Task: estimate the GGA-PBEsol result for cubic CeO2 (ε_biax = -2% in the (111) plane) (remark: without LO-TO splitting).
Answer: highest optical phonon frequency at Γ 446 1/cm
As measured, unstrained CeO2 (fluorite, Fm-3m) has a highest zone-centre phonon of 465 cm⁻¹.

Task: estimate the GFN1-xTB (tight binding) result for GaB3N2As2 in Cm, monoclinic (remark: without LO-TO splitting).
Answer: highest optical phonon frequency at Γ 1025 1/cm

Q: What does r²SCAN+rVV10 give for ordered In0.5Ga0.5Se in R3m, rhombohedral (remark: without LO-TO splitting)?
A: The highest optical phonon frequency at Γ is 269 1/cm.

Task: estimate the SevenNet-0 (machine-learned potential) result for Y2O3 in R-3c (remark: without LO-TO splitting).
Answer: highest optical phonon frequency at Γ 557 1/cm
Experimentally, Y2O3 (Ia-3) has a highest zone-centre phonon of 592 cm⁻¹ (powder, Raman).

Task: estimate the GGA-PBEsol result for HfTa4C5 in R-3m, rhombohedral (remark: without LO-TO splitting).
Answer: highest optical phonon frequency at Γ 687 1/cm

Task: estimate the r²SCAN+D3(BJ) result for wurtzite InAs in P63mc, hexagonal (ε_biax = +2% in the (0001) plane) (remark: without LO-TO splitting).
Answer: highest optical phonon frequency at Γ 207 1/cm
Experimentally, InAs (P63mc) has a highest zone-centre phonon of 217.2 cm⁻¹ (nanostructure, 78 K, Raman scattering).

Task: estimate the r²SCAN+rVV10 result for 1T-PtS2 in P-3m1, trigonal (remark: without LO-TO splitting).
Answer: highest optical phonon frequency at Γ 344 1/cm
In the lab, PtS2 (P-3m1) shows a highest zone-centre phonon of 343 cm⁻¹ (film, Raman).

Q: What does GGA-PBEsol give for GaInSb2 in P3m1 (remark: without LO-TO splitting)?
A: The highest optical phonon frequency at Γ is 204 1/cm.

Q: What does PET-MAD-S 1.6+D3(BJ) (machine-learned potential) give for Ga2AlSb3 in Imm2 (at 4.5 GPa) (remark: without LO-TO splitting)?
A: The highest optical phonon frequency at Γ is 351 1/cm.

Task: estimate the PET-OMat-S (machine-learned potential) result for ilmenite ZnSnO3 (ε_biax = +1.5% in the (0001) plane) (remark: without LO-TO splitting).
Answer: highest optical phonon frequency at Γ 567 1/cm

Q: What does GGA-PBE give for wurtzite MgO (ε_biax = +2.25% in the (0001) plane) (remark: without LO-TO splitting)?
A: The highest optical phonon frequency at Γ is 510 1/cm.
Experimentally, unstrained MgO (rocksalt, Fm-3m) has a highest zone-centre phonon of 401 cm⁻¹ (powder, IR absorption).

Task: estimate the SevenNet-l3i5 (machine-learned potential) result for Mo6NiTe8 in R-3, rhombohedral (remark: without LO-TO splitting).
Answer: highest optical phonon frequency at Γ 221 1/cm

Task: estimate the PBE+D3 result for cubic CsPbBr3 in Pm-3m, cubic (applied [110]–[001] shear of +1.8%) (remark: without LO-TO splitting).
Answer: highest optical phonon frequency at Γ 98 1/cm

Q: What does Stillinger-Weber (force field) give for CdHgZn2S4 in P3m1, trigonal (ε_biax = +2.4% in the (0001) plane) (remark: without LO-TO splitting)?
A: The highest optical phonon frequency at Γ is 444 1/cm.

Q: What does SevenNet-l3i5 (machine-learned potential) give for HfSi5Ge6 in C2, monoclinic (remark: without LO-TO splitting)?
A: The highest optical phonon frequency at Γ is 361 1/cm.

Q: What does rev-vdW-DF2 give for B2Te5 in I4/m, tetragonal (remark: without LO-TO splitting)?
A: The highest optical phonon frequency at Γ is 599 1/cm.